{"compound": "GaSb", "system": "(110) film, about 9 Å thick, with As for the outermost Sb", "method": "HSE06@PBE", "calculated direct band gap [eV]": 1.060}
{"compound": "ordered W0.25Mo0.75Se2", "space_group": "Pmm2, no. 25", "system": "neutral antisite W on the Mo sublattice (WMo) (site 1 of 3), cell size N_atoms = 24", "method": "HSE06@PBE", "calculated maximum bandgap in the neighbourhood of the Fermi energy [eV]": 1.218, "calculated E_LUMO − E_HOMO [eV]": 1.218}
{"compound": "ordered NbW0.5Mo0.5S4", "space_group": "P3m1, no. 156", "system": "Ta incorporated on the Nb sublattice (TaNb) (site 1 of 2), with 12.5% tantalum", "method": "PBE+D3(BJ)", "lattice parameter along the a axis [angstrom]": 3.224, "c-axis lattice parameter [angstrom]": 23.96, "average of the 6 shortest interatomic distances from the doping site [angstrom]": 2.447, "lattice volume change on a per-atom basis [%]": 0.029}
{"compound": "(11-20)-oriented ordered Ga0.5Al0.5N surface", "space_group": "P3m1, no. 156", "system": "slab thickness = 7.9 Å", "method": "PBE", "surface energy γ [J m⁻²]": 1.90}
{"compound": "(001)-oriented HfVO4 surface", "space_group": "P2_1, no. 4", "system": "slab thickness = 14.9 Å", "method": "LDA", "largest local spin magnetic moment μ_spin [Bohr magnetons]": 1.020}
{"compound": "(001)-oriented Co2GaAs surface", "space_group": "P2_1, no. 4", "system": "slab thickness = 4.7 Å", "method": "PBE", "calculated band gap Eg [eV]": 0.00}
{"compound": "CoNiB2", "space_group": "Pmn2_1, no. 31", "method": "LDA", "remark": "doubtful: it includes the strain energy of another functional's geometry", "heat of formation [eV per atom]": -0.39}
{"compound": "(11-20)-oriented InGa2PAs2 surface", "space_group": "P3m1, no. 156", "system": "slab thickness = 6.1 Å", "method": "HSE06", "electron affinity [eV]": 4.55}
{"compound": "Bi2Br3I3", "space_group": "Cm", "method": "LDA", "calculated band gap Eg [eV]": 2.15}
{"compound": "In3P2Sb", "space_group": "P3m1, no. 156", "system": "neutral antisite P on the Sb sublattice (PSb), 24-atom simulation cell, with respect to the elemental phases", "method": "PBE", "remark": "doubtful: it includes the strain energy of another functional's geometry", "defect formation enthalpy ΔHf [eV]": -0.67}
{"compound": "InBi2GaO6", "space_group": "R3", "method": "PBE", "heat of formation [eV per atom]": -1.42}
{"compound": "CrReO4", "space_group": "P-43m", "method": "HSEsol", "calculated maximum bandgap in the neighbourhood of the Fermi energy [eV]": 0.877, "calculated E_LUMO − E_HOMO [eV]": 0.877, "largest local spin magnetic moment μ_spin [Bohr magnetons]": 3.309, "observed": "CrReO4 (C2/m): ordered moment = 1.91 μB (for Cr, 2 K, neutron powder diffraction)"}
{"compound": "(110)-oriented ordered Mg0.5Cd0.5Te surface", "space_group": "I-42d, no. 122", "system": "slab thickness = 11.4 Å", "method": "PET-OMAD-S+D3(BJ) (machine-learned potential)", "surface energy γ [J m⁻²]": 0.51}
{"compound": "Sc2InN3", "space_group": "Immm", "system": "Zr substituting for Sc, 10% Zr", "method": "r2SCAN", "lattice parameter along the a axis [angstrom]": 3.231, "b lattice parameter [angstrom]": 4.564, "c-axis lattice parameter [angstrom]": 9.659, "average of the 6 shortest interatomic distances from the doping site [angstrom]": 2.248, "lattice volume change on a per-atom basis [%]": 0.551}
{"compound": "GeSi2N4", "space_group": "Cc, no. 9", "system": "neutral N vacancy (VN) (site 3 of 4), 28-atom simulation cell, with respect to the elemental phases", "method": "MACE-MPA-0 (machine-learned potential)", "defect formation enthalpy ΔHf [eV]": 4.29}
{"compound": "C40 NbSi2", "space_group": "P6222", "system": "(0001) surface, 10.9 Å film", "method": "PBEsol", "near-Fermi-level density of states (DOS, window half-width ≈ 0.2 eV) [states/eV per atom]": 0.752}